Calculated properties

1. Co5V2Ta(100) surface [No. 139], film 7.2 angstroms in thickness: PBEsol mean NN distance 2.372 Å, separation of the film's two opposite outermost atomic planes 5.592 Å, minimum atomic pair distance r_min 2.283 Å
2. InAuLaSr [No. 216], Ca substitutional on La, 1 in every 8 substituted: vdW-DF2 D(E) averaged from about 0.4 eV below to about 0.4 eV above E_F 0.715 states/eV per atom
3. K2UO4 [I4/mmm], (001) surface, 13.2 Å film: SevenNet-0 (machine-learned potential) surface energy 0.22 J/m²
4. Mo8WNb2(001) surface [No. 12], film 13.6 angstroms in thickness: PBEsol work function 3.81 eV
5. InAg2Sr2(100) surface [No. 15], film 5.1 angstroms in thickness: HSE06 work function 2.39 eV
6. SnAg [No. 87]: LDA D(E) averaged from about 0.2 eV below to about 0.2 eV above E_F 0.378 states/eV per atom
7. Au5Sc [No. 189], Ga substitutional on Au (next to 10 Au and 2 Sc), 1 in every 30 substituted: HSE06 (remark: doubtful: it includes the strain energy of another functional's geometry) substitution energy -0.40 eV
8. IrTi2Ge2 [No. 12], Zn substitutional on Ge (4-fold site), 1 in every 12 substituted: HSE06 D(E) averaged from about 0.4 eV below to about 0.4 eV above E_F 0.415 states/eV per atom
9. Na3NbS2Se2 [Fmm2], Bi substituting for Se, 1 in 8: mBEEF (remark: doubtful: it includes the strain energy of another functional's geometry) substitution energy 3.25 eV
10. Al6WTi [No. 12]: r²SCAN D(E) averaged from about 0.4 eV below to about 0.4 eV above E_F 0.248 states/eV per atom
11. alpha-SnS, Co substitutional on Sn, 1 in every 16 substituted: SOGGA11 (remark: doubtful: the moment doesn't fit the electron count, so bands are partly filled on this k-mesh) theoretical widest DOS gap near the Fermi level E_F 0.276 eV, theoretical HOMO-LUMO energy gap ΔE_HL 0.000 eV [measured: undoped SnS (alpha-SnS, orthorhombic Pnma): band gap = 1.05 eV]
12. Sn2GeSi5 [No. 156], Sb substitutional on Ge (site 2 of 2), 1 in every 6 substituted: HSE06 (remark: doubtful) total spin moment per cell 0.500 μ_B, largest single-site spin moment (m_max) 0.028 μ_B
13. famatinite-type Cu3SbSe4, Na substitutional on Sb, 1 in every 4 substituted: PBEsol D(E) averaged from about 0.4 eV below to about 0.4 eV above E_F 0.528 states/eV per atom
14. Bi2HgSn2 [No. 127]: vdW-DF-cx (remark: without LO-TO splitting) highest optical phonon frequency at Γ 112 cm⁻¹
15. AuNaC2(110) surface [No. 123], film 5.3 angstroms in thickness: TASK theoretical bandgap energy 3.02 eV
16. Sc3C2 [No. 167], Hf substitutional on Sc, 1 in every 18 substituted: r²SCAN substitution energy -0.21 eV
17. NiRuTi2Sb2(110) surface [No. 122], film 6.3 angstroms in thickness: r²SCAN+rVV10 conduction band minimum below the vacuum level 4.21 eV
18. PtZrS3Te [No. 156], neutral S on the Te site, supercell of 24 atoms: r²SCAN+rVV10 avg. 1NN radial relaxation around the defect (+ outward, − inward) -0.051 Å, largest displacement of a host atom 0.154 Å
19. MgY4Zn2Al [R-3m], (10-10) surface, 5.9 Å film: r²SCAN surface energy 1.22 J/m²
20. LaMg2Si2 [No. 123], neutral Si self-interstitial, supercell of 40 atoms: HSE06 D(E) averaged from about 0.4 eV below to about 0.4 eV above E_F 0.272 states/eV per atom
21. Co4Hf3Ge4 [No. 12], W substitutional on Hf (6-fold site), 1 in every 9 substituted: optB88-vdW (remark: doubtful: it includes the strain energy of another functional's geometry) substitution energy 2.79 eV
22. Al6AgSr [No. 123], neutral Sr monovacancy, supercell of 32 atoms: r²SCAN D(E) averaged from about 0.4 eV below to about 0.4 eV above E_F 0.270 states/eV per atom
23. Sn3Pb2Cd3S8 [No. 25]: HSE06 theoretical bandgap energy 0.00 eV
24. CdUO4 [No. 166], Ag substitutional on Cd, 1 in every 4 substituted: RS-DDH (remark: doubtful) theoretical widest DOS gap near the Fermi level E_F 1.826 eV